* ordered W0.25Mo0.75Se2 (space group No. 25), under biaxial strain of +1.5% in the (010) plane, other dimensions fixed: rev-vdW-DF2 (remark: doubtful) average electron effective mass 0.93 mₑ
* CsPbBrCl2 (space group No. 123), biaxially strained by -1% in the (100) plane: MACE-MPA-0 (machine-learned potential) ΔE vs. the undeformed cell 1.254 meV per atom, average in-plane normal stress (+ tensile, − compressive) -0.516 GPa
* Sr2HfSnO6 (space group No. 123), at 3 gigapascals: PBE a 4.109 Å, cell length c 8.160 Å, density 6.852 g/cm³, mean NN distance 2.212 Å, minimum first-shell coordination distance d_min of Hf 2.048 Å, longest Hf–neighbour distance in the first coordination sphere 2.054 Å
* Co3Pd3In2Bi2 (space group Pmm2): PBEsol N(E) within ~0.2 eV of EF 0.752 states/eV per atom, spin polarisation in the vicinity of the Fermi level -26.93 %, maximum local spin moment 1.325 μB
* ordered Ge0.8Sn0.2S0.6Te0.4 (space group No. 107): SevenNet-l3i5 (machine-learned potential) (remark: without LO-TO splitting) maximum zone-center phonon frequency (no LO-TO splitting) 274 cm⁻¹
* AlNbO4 (space group No. 14): SevenNet-0 (machine-learned potential) average volume per atom 9.6 Å3/atom
* GeSb2S4, sheet, -1.2% uniaxial strain in its plane, at right angles to a shortest lattice vector: rev-vdW-DF2 (remark: doubtful) ionization energy 5.21 eV
* BaAg2SnSe4 (space group No. 23), [001] axis strained by +3%, remaining dimensions unchanged: r2SCAN+rVV10 computed electronic band gap 0.55 eV [observed: unstrained BaAg2SnSe4 (orthorhombic, I222): band gap 1.42 eV]
* ordered In0.5GaAl0.5O3 (space group No. 146), biaxially strained by +3% in the (0001) plane: revPBE computed direct band gap 2.111 eV
* Zr2TiGeO8 (space group No. 8): B3LYP computed electronic band gap 5.04 eV
* PbCdS2 (space group No. 140), at 3 gigapascals: r2SCAN a 7.158 Å, cell length c 6.782 Å, density 7.335 g/cm³, mean NN distance 2.702 Å, minimum first-shell coordination distance d_min of S 2.567 Å, longest S–neighbour distance in the first coordination sphere 2.567 Å
* 1T-HfSe2 (space group P-3m1), +2.25% shear strain between [11-20] and [0001]: PBE+D3(BJ) mean NN distance 2.664 Å, minimum first-shell coordination distance d_min of Hf 2.664 Å, longest Hf–neighbour distance in the first coordination sphere 2.667 Å
* RhIrAl2 (space group No. 123): PET-OMat-S (machine-learned potential) wavenumber of the lowest-lying optical phonon at the Brillouin zone centre (negative if imaginary) 132.3 cm⁻¹
* WMo6CrN8 (space group No. 6), biaxially strained by -2% in the (001) plane: PET-OMat-S (machine-learned potential) average volume per atom 9.6 Å3/atom
* MoTe4Br, sheet, +2% uniaxial strain in its plane, at right angles to a shortest lattice vector: r2SCAN computed electronic band gap 1.26 eV
* Sc2YN3 (space group No. 164), under biaxial strain of +1% in the (0001) plane, other dimensions fixed: PBEsol mean NN distance 2.303 Å, minimum first-shell coordination distance d_min of Y 2.379 Å, longest Y–neighbour distance in the first coordination sphere 2.379 Å
* Ga2AlN3 (space group No. 71), uniaxial strain ε = -1% along [100]: PET-MAD-S 1.6 (machine-learned potential) ΔE vs. the undeformed cell 1.274 meV per atom, uniaxial stress (+ tensile, − compressive) -4.612 GPa
* Nb3MoN4 (space group No. 221): PBEsol (remark: doubtful) N(E) within ~0.2 eV of EF 0.515 states/eV per atom
* NbN (space group Fm-3m): PBEsol (remark: doubtful) single-crystal elastic constant C11 714.9 GPa [observed: C11 608 GPa (295 K, neutron scattering)]
* AuScSe2 (space group No. 156): PET-MAD-S 1.6 (machine-learned potential) Hill shear modulus 11.22 GPa, E_Hill 29.86 GPa, single-crystal elastic constant C11 79.65 GPa, single-crystal elastic constant C12 56.61 GPa, single-crystal elastic constant C13 9.76 GPa, single-crystal elastic constant C33 24.36 GPa
* Fe4Co3Pd (space group No. 229): LDA N(E) within ~0.2 eV of EF 1.111 states/eV per atom, spin polarisation in the vicinity of the Fermi level -72.54 %, maximum local spin moment 2.688 μB
* MgSiN2 (space group No. 156), biaxially strained by +1% in the (0001) plane: RPBE (remark: doubtful) direction-averaged optical dielectric constant 4.850, polarization-averaged long-wavelength refractive index 2.202
* Ti9Nb (space group No. 187), uniaxial strain ε = +3% along [0001]: r2SCAN a 2.904 Å, cell length c 24.16 Å, density 4.928 g/cm³, mean NN distance 2.896 Å, minimum first-shell coordination distance d_min of Nb 2.904 Å, longest Nb–neighbour distance in the first coordination sphere 3.031 Å
* TiO2 (space group No. 136), lattice parameters set to SnO2 values: WC (remark: doubtful) average electron effective mass 1.05 mₑ [observed: unstrained TiO2 (anatase, I41/amd): electron mass 1 m_e (smallest effective mass, slightly oxygen-deficient)]